First-principles data

Formula & Symmetry & System & Method & Remark & Result & measured \\
\hline
Ca-Mg-Sc compound CaMg5Sc4 & P4/mmm & - & DFT-LDA & - & mean density of states in a window of roughly ±0.4 eV centred on EF 1.113 states/eV per atom & - \\
silver bismuth telluride (Ag5BiTe6) & C2/m & point defect V_Te^{0} (site 2 of 2), 36-atom supercell & TM & doubtful: the cells may differ in a second way, such as a distortion that only some of them made, so their differences needn't come from the stated change & mean density of states in a window of roughly ±0.4 eV centred on EF 0.488 states/eV per atom & - \\
Fe2Pt2Ni5 & - & (100) film, about 12 Å thick (on the ordered crystal's own axes), with Mn for the outermost Ni & r2SCAN meta-GGA & - & workfunction 4.77 eV & - \\
hafnium nitride (Hf3N) & R-3c & (11-20) facet, t_film = 11.0 Å & r2SCAN meta-GGA & - & workfunction 3.30 eV & - \\
thallium nickelate & Pnma & - & DFT (PBEsol) & doubtful & volume 10.5 Å³ per atom & TlNiO3 (P21/c): volume = 10.66 Å³/atom (diffraction) \\
tantalum titanium silicide (TaTiSi) & P4/mbm & - & DFT (PBEsol) & - & c33 340.1 GPa; c44 154.4 GPa; ν_VRH 0.223; longitudinal sound velocity vl (polycrystalline) 6.236 km/s; speed of sound (shear waves, polycrystal) 3.722 km/s; Debye temperature (elastic) 492.7 K & - \\
CdHg4SeTe4 & Imm2 & (0 1 0) facet, t_film = 6.8 Å & HISS & - & calculated lowest direct band-gap energy E_dir 1.398 eV & - \\
Co-Ni-Cu-Al compound CoNiCu3Al5 & P4mm & point defect Cd_Al (site 5 of 5), site fraction 1/20 & r2SCAN meta-GGA & - & lattice parameter a 2.920 angstrom; lattice parameter c 14.66 angstrom; average distance from the impurity site to the 14 nearest atoms 2.764 angstrom; atomic volume change ΔΩ/Ω0 1.182 % & - \\
lanthanum polonide & Fm-3m & - & r2SCAN meta-GGA & - & compression modulus 51 GPa & - \\
Mg-Pd-Sn compound Mg5Pd4Sn & P4/mmm & (1 1 0) facet, t_film = 6.6 Å & BEEF-vdW & - & workfunction 4.21 eV & - \\
CrMo3C2N2 & P3m1 & point defect V_Mo^{0} (next to 6 C), 32-atom supercell & DFT (PBEsol) & - & mean density of states in a window of roughly ±0.4 eV centred on EF 0.319 states/eV per atom & - \\
ScSeS & P-1 & neutral S vacancy, 36-atom cell, from the pure elements & PET-MAD-S 1.6 (machine-learned potential) & - & E_form 2.54 eV & - \\
SrRuFeO6 & P312 & Mn substituting for Fe, 1 in 6 & r2SCAN meta-GGA & doubtful: a reported test of magnetic order or of stability may not show what is said of it & total spin moment ms of the cell 35 μ_B & - \\
Fe-Co-Ni compound Fe3CoNi & P4mm & (1 1 0) facet, t_film = 5.2 Å & r2SCAN meta-GGA & - & workfunction 4.62 eV & - \\
Cu6BiO8 & Fm-3m & neutral O vacancy, 30-atom cell & DFT (PBEsol) & - & mean density of states in a window of roughly ±0.4 eV centred on EF 0.556 states/eV per atom & - \\
Ba4TeI4 & C2/m & - & BEEF-vdW & doubtful: it includes the strain energy of another functional's geometry & formation energy -1.75 eV atom⁻¹ & - \\
lanthanum gold copper silicide (La2AuCu4Si3) & C222 & point defect Ga_Si (4-fold site), site fraction 1/9 & DFT (PBEsol) & - & ΔE_sub 0.01 eV & - \\
gallium aluminum nitride (Ga3Al4N7) & R-3m & point defect Zn_Al (site 2 of 2), 25% Zn substitution & r2SCANh & doubtful: the moment doesn't fit the electron count, so bands are partly filled on this k-mesh & calculated largest energy gap near the Fermi level 2.530 eV; calculated ε(lowest unoccupied) − ε(highest occupied) 0.000 eV; total spin moment ms of the cell 0.750 μ_B; largest local magnetic moment (spin contribution) 0.391 μ_B & - \\
GeSi5 & P2_1/m & (0 1 0) facet, H-capped slab of thickness 3.9 Å & r2SCAN+rVV10 & - & ionisation energy 5.20 eV & - \\
cadmium mercury zinc sulfide (CdHg2ZnS4) & I-42m & point defect Ga_Zn, site fraction 1/4 & DFT (PBEsol) & - & ΔE_sub 0.57 eV & - \\
uranium copper germanide (UCuGe) & P-6m2 & - & optPBE-vdW & doubtful: it includes the strain energy of another functional's geometry & formation energy -0.09 eV atom⁻¹ & - \\
Cr-Al compound Cr3Al4 & I4/mmm & - & HSE06 hybrid DFT & doubtful: it includes the strain energy of another functional's geometry & formation energy 0.20 eV atom⁻¹ & - \\
Ag-Al compound Ag5Al2 & I4/mmm & (1 1 0) facet, t_film = 6.5 Å & r2SCAN meta-GGA & doubtful & mean density of states in a window of roughly ±0.2 eV centred on EF 0.269 states/eV per atom & - \\
Se2S & P21 & As substituting for Se (site 2 of 2), 1 in 24 & HSE06+D3(BJ) & doubtful & calculated largest energy gap near the Fermi level 1.244 eV & - \\